Simulation summary

wurtzite-stannite ZnCu2GeS4 was studied in rVV10 (remark: doubtful: it includes the strain energy of another functional's geometry), where its formation energy equals -0.55 eV per atom.
Within rMS-RPBEl, BaYAuTe3 (Cmcm) is found to have a formation energy of -1.32 eV per atom.
Within DFT (PBEsol), the neutral point defect Sb_Ga (site 3 of 3) in Ga3In3As4Sb2 (Pmm2) (24 atoms per supercell, pure elements as reference) is found to have an E_form of 1.67 eV.
ordered RbGaSe1.5S0.5 (P1) was studied in DFT (r2SCAN), where its formation energy equals -1.14 eV per atom.
Within DFT-LDA, the point defect Zr_In in A15 InNb3 (substitution level 1/8) is found to have a density of states N(E) averaged over approximately EF ± 0.4 eV of 1.208 states/eV per atom.
In the lab, Nd2O2S (P-3m1) shows a band gap of 4.28 eV (optical band gap). Within v2-sregTM, Nd2O2S (P-3m1) is found to have a calculated electronic band gap of 1.06 eV.
The neutral point defect Va_La in LaCsTe2 (R-3m) (28 atoms per supercell, pure elements as reference) was studied in DFT-LDA (remark: doubtful: it includes the strain energy of another functional's geometry), where its E_form equals 7.66 eV.
Within hybrid DFT (HSE06), Cu substituting for Pd (11-fold site) in Pd2P (P31m) (1 in 18) is found to have a substitutional energy of 0.88 eV.
Within PET-OMat-S (machine-learned potential), VB3 (C2/m) is found to have a formation energy of -0.48 eV per atom.
Within PBEsol+DMFT, TaTiB3 (Cmcm) is found to have a largest local d moment surviving at long times in the paramagnet of 0.033 Bohr magnetons, a maximum equal-time d-shell moment of 1.550 Bohr magnetons and a quasiparticle mass enhancement factor m*/mb of 1.041.
The point defect Bi_S (site 2 of 3) in Nb2PdS6 (C2/m) (substitution level 1/18) was studied in rVV10, where its substitutional energy equals 1.92 eV.
Within DFT (r2SCAN), NpNa3O4 (Fmmm) is found to have a M_tot per cell of 8 Bohr magnetons and a largest atomic spin magnetic moment of 2.280 Bohr magnetons.